Computed values

ZnCd2Al3Bi3S3 (Cm, No. 8) by r2SCAN+D3(BJ)-ATM -> V/N 27.3 Å³ per atom
silver aluminum telluride (I-42d, No. 122) by r2SCAN -> V/N 30.7 Å³ per atom; vs experimental value: volume 29.31 Å³/atom (diffraction)
K2TeCl4I2 (I4/mmm, No. 139), at 4.5 GPa by r2SCAN -> V/N 28.7 Å³ per atom
Zn2GeSiN4 (I-42m, No. 121) by r2SCAN -> V/N 10.7 Å³ per atom
AsP3O4F4 (P1, No. 1) by r2SCAN+D3(BJ) -> V/N 15.8 Å³ per atom
calcium metavanadate (C2/m, No. 12), +1% uniaxial strain along [001] by PBEsol -> V/N 15.0 Å³ per atom
CdHgSeTe (R3m, No. 160), +1% biaxial strain in the (0001) plane by r2SCAN -> V/N 32.6 Å³ per atom
calcium lead oxide Ca2Pb3O8 (C2/m, No. 12), at 5 GPa by r2SCAN+rVV10 -> V/N 14.4 Å³ per atom